Simulation summary

K3LaBr6 (space group R-3), Sr substituting for K (Sr_K) (site 1 of 2), 1 in 12 by PBEsol => substitution energy 0.72 eV
K3Na2I5 (space group Immm), (010) surface, 6.8 Å film by r2SCAN+D3(BJ)-ATM => electron affinity 1.37 eV
Ti2VSi2Ge (space group Cmmm) by TM => density of states within about 0.4 eV of the Fermi level 0.657 states/eV per atom
YbAl2Ge2 (space group P-3m1), (0001) surface, 13.5 Å film by HSE06 => work function 4.33 eV
(0001)-oriented Y2Pt6Si surface (space group R-3m), 11.5 Å film by mBEEF => calculated band gap 0.00 eV
Rh8Pt (space group I4/mmm) by r²SCAN => formation energy -0.01 eV per atom
(11-20)-oriented InGaNAs surface (space group P3m1), 5.6 Å film by SevenNet-0 (machine-learned potential) => surface energy 0.42 J/m²
Mg4Sc3Ag (space group P4/mmm), Ti substituting for Sc (Ti_Sc) (14-fold site), 1 in 12 by MS-B86bl => spin polarisation near the Fermi level 6.27 %, net spin moment of the cell 1.105 μB, largest spin moment on one atom 1.364 μB
Lu5Si3 (space group P6_3/mcm), neutral Lu vacancy defect (Vac_Lu) (8-fold site), 32-atom cell, Lu-rich by r2SCAN+D3(BJ)+SOC (remark: doubtful: it includes the strain energy of another functional's geometry) => formation energy 2.59 eV
Y2FeCo3Si4 (space group P-4m2), Cu substituting for Co (Cu_Co) (site 2 of 3), 1 in 12 by SevenNet-l3i5 (machine-learned potential) => substitution energy 0.92 eV
(101)-oriented Pd2AgCu3 surface (space group P4/mmm), 8.5 Å film by TM => work function 4.55 eV
Cu3AgNb4O12 (space group P1) by SG4 => mean electron effective mass 0.95 electron masses
MnIn2HfO6 (space group R3), neutral Hf on the Mn site (Hf_Mn), 40-atom cell, from the pure elements by PBEsol => formation energy -3.53 eV
2H-tungsten(IV) sulfide (space group P6_3/mmc), nanosheet, 1 layer by HSE06@PBE => ionization potential 5.89 eV [expt.: WS2 (R3m): ionisation energy = 5.74 eV (film, 1 layer)]
SnGe2Si3N8 (space group R-3m), O substituting for N (O_N) (next to 1 Ge and 3 Si), 1 in 16 by PBEsol (remark: doubtful: the moment doesn't fit the electron count, so bands are partly filled on this k-mesh) => net spin moment of the cell 0.536 μB, largest spin moment on one atom 0.092 μB
(001)-oriented Ag3Sn4 surface (space group C2/m), 16.6 Å film by r2SCAN+SOC (remark: doubtful: it includes the strain energy of another functional's geometry) => surface energy 0.60 J/m²
TaIr2Ga, thin film exposing the (100) face, about 8 Å thick ({110} on the underlying tetragonal axes) by PBEsol => work function 4.94 eV
HfGaS (space group P4/nmm), neutral Ga vacancy defect (Vac_Ga), 24-atom cell by LDA+SOC => density of states within about 0.4 eV of the Fermi level 0.362 states/eV per atom
rubidium bromide (RbBr) (space group R3m) by PBEsol => volume 40.1 Å³ per atom [expt.: RbBr (Fm-3m): volume = 40.65 Å³/atom (diffraction)]
In2SnSe (space group I-42d), (110) surface, 9.0 Å film by LDA => ionization potential 4.72 eV
(001)-oriented K2TlVSe4 surface (space group I-42m), 7.6 Å film by r²SCAN => electron affinity 4.03 eV
Hf3Zr3TaN8 (space group R-3m), neutral Hf vacancy defect (Vac_Hf), 30-atom cell by r²SCAN => mean outward shift of the defect site's first shell of neighbours 0.119 Å, largest shift of a host atom 0.136 Å
Ti4MnIr, thin film exposing the (110) face, about 8 Å thick, with Pt for the outermost Ir by PBEsol => work function 4.33 eV
Cu2P (space group P4/nmm), (101) surface, 12.2 Å film by PBEsol => work function 4.56 eV